We ran PET-MAD-S 1.6 (machine-learned potential) on Rh₂PdGa (I4/mmm) and found that its K0 is 196 GPa.
We ran HSE06 on HfAgZn (P6̄m2) and found that its DOS near EF (about ±0.2 eV) is 0.446 states/eV per atom and its average electron speed at the Fermi level is 5.587 10⁵ m/s.
We ran HSE06 on AlInGa₄P₄Sb₂ (P1) and found that its atomic volume is 23.8 Å^3/atom.
When MgHg₄STe₄ (I4̄m2) is calculated with HSE06, the atomic volume is 33.0 Å^3/atom.
When MoMn2O6 (P-31m) is calculated with r2SCAN+rVV10, the DOS near EF (about ±0.2 eV) is 0.196 states/eV per atom, the spin polarization near EF is 35.27 % and the largest on-site spin moment is 2.967 μ_B.
We ran AM05 on CaF2 (Fm-3m) and found that its theoretical band gap Eg is 7.31 eV. Measurements on it find a band gap of 11.8 eV.
When wurtzite MgTe (P63mc) is calculated with HSE06, the frequency of the lowest Γ-point optical mode (negative values denote imaginary frequencies) is 41.29 cm-1.
When Nb₅Mo (Cmmm) is calculated with HSE06, the atomic volume is 17.4 Å^3/atom.